Simulation summary

crystal; space group; case; experimental value; method; remark; calculated band gap [eV]
AgAlS2; R-3m; -; AgAlS2 (chalcopyrite, I-42d): band gap 3.13 eV; HSE06; -; 2.68
Cu2CdSnSSe3; Cm; uniaxially strained by +1% along [010]; -; HSE06; -; 0.80
1T-HfSe2; P-3m1; -; band gap 1.1 eV; r2SCAN+rVV10; -; 0.81
BeCd2O3; Imm2; in the unit cell of BeZn2O3; -; HSE06; -; 2.29
Ti3Zn2Si; P4/mmm; -; -; r²SCAN; -; 0.00
Na3LiSe2; P-4m2; -; -; r2SCAN0; -; 4.25
Pb2SnS3; Immm; (010) plane strained biaxially by +0.5%; -; r²SCAN; -; 0.23
GaAl3N4; P-4m2; (100) plane strained biaxially by +1%; Al0.75Ga0.25N (alloy, wurtzite, P63mc): band gap 5.25 eV (film, 300 K, deep-UV photoluminescence); ωB97X; -; 9.55
YPt2Cu; P4/mmm; on the lattice of YPt2Pd; -; N12; -; 0.00
Ti2PtAl3; R-3m; -; -; TM; -; 0.00
MnCu2SnTe3Se; Cm; on the lattice of MgCu2SnTe3Se; -; HSEsol; doubtful; 0.60
Ca6PtAg; Amm2; uniaxially strained by +0.75% along [010]; -; HSE06; -; 0.00
Mg2PbS3; P-3m1; -; -; HSE06; -; 1.82
Na3GaP2O8; C2/m; -; -; mTASK; -; 6.75
CaPbF6; R-3; -; -; HSE06; -; 5.93
RbKAu2SeS; Amm2; (001) plane strained biaxially by -1%; -; TPSSh; -; 2.62